| Formula | Symmetry | System | Method | Remark | Result | experiment |
|---|---|---|---|---|---|---|
| PbTe | P63/mmc | +1.6% uniaxial strain along [11-20] | LDA | - | volume 33.3 Å3/atom | unstrained PbTe (Fm-3m): volume 33.60 Å³/atom (diffraction) |
| Ga4PAs2Sb | I-42m | on the lattice of Al4PAs2Sb | PBEsol | - | calculated min. direct gap 0.378 eV | - |
| CaPb₂SnTe₄ | P4/mmm | - | MACE-MPA-0 (machine-learned potential) | - | second-order elastic constant C44 13.31 GPa; Hill-averaged Poisson ratio 0.266; polycrystalline P-wave velocity 3.183 km/s; aggregate shear-wave velocity V_S 1.796 km/s; Debye temperature Θ_D from the average sound velocity 183.2 K | - |
| MgSn₂S₃ | I4/mmm | - | LDA | - | lowest zone-center optical phonon frequency (negative if imaginary) 49.72 1/cm | - |
| MnGe₄SSe₄ | R3m | - | PBEsol | not the ground state | net spin moment 0.50 Bohr magnetons per atom | - |
| Zr₂Ta₂Rh | I4/mmm | - | PET-OMAD-S (machine-learned potential) | without LO-TO splitting | highest phonon wavenumber at q = 0 (without LO–TO splitting) 214 1/cm | - |
| BaPtGe₃ | I4mm | - | r²SCAN | - | D_calc 8.444 g/cm^3; mean NN distance 2.714 Å; unit-cell parameter a 4.592 Å; unit cell dimension c 10.26 Å; mean distance between the Ge site and its first-shell neighbors 2.664 Å | a = 4.564, c = 10.234 Å (293 K, diffraction) |
| Mn₅Fe | P6̄2m | - | MEAM (force field) | - | lowest zone-center optical phonon frequency (negative if imaginary) 115.2 1/cm | - |
| BaPdAlGa | R3m | - | r²SCAN+SOC | - | volume 25.4 Å3/atom | - |
| V₃Cr | P4/mmm | cell parameters taken from Ta₃Cr | PBEsol | - | lowest zone-center optical phonon frequency (negative if imaginary) 106.6 1/cm | - |
| diphosphorus triselenide | P3̄m1 | - | rev-vdW-DF2 | - | volume 21.7 Å3/atom | - |
| ordered Mg₀.₂₅Cd₀.₂₅Hg₀.₂₅Zn₀.₂₅Te | Pm | - | evGW@r²SCAN | - | calculated energy gap 1.76 eV | - |
| ScAg₂Si₂ | I4/mmm | - | PBEsol | - | volume 17.0 Å3/atom | - |
| ordered CaAs₀.₂₅P₂.₇₅ | P1 | +2% (100) biaxial strain | r²SCAN | - | volume 23.1 Å3/atom | - |
| Cu5In | C2/m | +1.5% biaxial strain in the (001) plane | PET-OMat-S (machine-learned potential) | - | volume 13.7 Å3/atom | - |
| In4Sb3P | Cm | on the lattice of In4As3P | HSE06 | - | calculated min. direct gap 0.777 eV | - |
| Ni4Zn3Al | I4/mmm | at 5 GPa | HSE03 | - | calculated energy gap 0.00 eV | - |
| Rb₂InScS₄ | P3̄m1 | - | r²SCAN | - | D_calc 3.836 g/cm^3; mean NN distance 2.805 Å; unit-cell parameter a 3.885 Å; unit cell dimension c 15.20 Å; ⟨d_NN⟩ (In site, 6-fold coordination) 2.660 Å | - |
| zirconium germanate | Cmmm | +3% (001) biaxial strain | PBEsol | - | strain energy E_s 21.32 meV per atom; average in-plane normal stress (+ tensile, − compressive) 9.707 GPa | - |
| WCuAl | Fmmm | - | HSE06 | - | electronic DOS in a window of about ±0.2 eV centered on the Fermi energy 0.286 states/eV per atom | - |
| Sc₂Ti₃N₄ | P3̄m1 | cell parameters taken from Sc₂Hf₃N₄ | r²SCAN | doubtful | electronic DOS in a window of about ±0.2 eV centered on the Fermi energy 0.468 states/eV per atom | - |
| HfAu | P4/nmm | - | PET-OMat-S (machine-learned potential) | - | volume 19.6 Å3/atom | - |
| SrRu₂O₆ | P3̄1m | -1.6% (101̄0) biaxial strain | GAM | without LO-TO splitting | highest phonon wavenumber at q = 0 (without LO–TO splitting) 625 1/cm | unstrained SrRu2O6 (layered hexagonal, Ru honeycomb, P-31m): highest zone-centre phonon 632.5 cm⁻¹ (powder, 300 K, polarized Raman) |
| In₃Ga₂Al₂As₇ | R3m | cell parameters taken from In₃Ga₂Al₂Sb₇ | MS-PBEl | - | calculated energy gap 0.00 eV | - |
| Sr₂SnSiGe | Pm | - | optB88-vdW | - | volume 28.7 Å3/atom | - |
| NiSi2 | Fm-3m | +2.25% biaxial strain in the (110) plane | GFN1-xTB (tight binding) | - | volume 15.2 Å3/atom | unstrained NiSi2 (Fm-3m): volume 13.17 Å³/atom (diffraction) |
| CsKPt₃Se₄ | Fmm2 | - | r²SCAN0 | - | calculated energy gap 2.97 eV | - |
| AuB | I4/mmm | cell parameters taken from PtB | HSE06 | without LO-TO splitting | highest phonon wavenumber at q = 0 (without LO–TO splitting) 993 1/cm | - |
| GeSi7C2 | R3m | -1% biaxial strain in the (0001) plane | PBEsol | - | unit-cell parameter a 3.508 Å; unit cell dimension c 44.94 Å; D_calc 3.050 g/cm^3; mean NN distance 2.113 Å; d_min(Si–first shell) 1.893 Å; longest Si bond length in the first coordination shell 2.342 Å | - |
| ScHfP2 | P4/mmm | - | r²SCAN | - | D_calc 6.515 g/cm^3; mean NN distance 2.626 Å; unit-cell parameter a 3.721 Å; unit cell dimension c 5.253 Å; ⟨d_NN⟩ (Hf site, 6-fold coordination) 2.630 Å | - |
| ScInN2 | R-3m | at 3 GPa | PBEsol on HSE06 bands + SOC | - | electron mobility averaged over all directions at 300 K 119.4 cm²/Vs; electron mobility (⊥ c, 300 K) 117.4 cm²/Vs; μ_e along c at 300 K 123.3 cm²/Vs; μ_p at 300 K (isotropic average) 176.5 cm²/Vs; hole drift mobility μ_p (⊥ c, T = 300 K) 226.4 cm²/Vs; hole mobility along the c axis at 300 K 76.64 cm²/Vs | - |
| chalcopyrite CuAlS2 | I-42d | +3% biaxial strain in the (110) plane, other dimensions held | r²SCAN | - | strain energy E_s 20.05 meV per atom; average in-plane normal stress (+ tensile, − compressive) 5.467 GPa | - |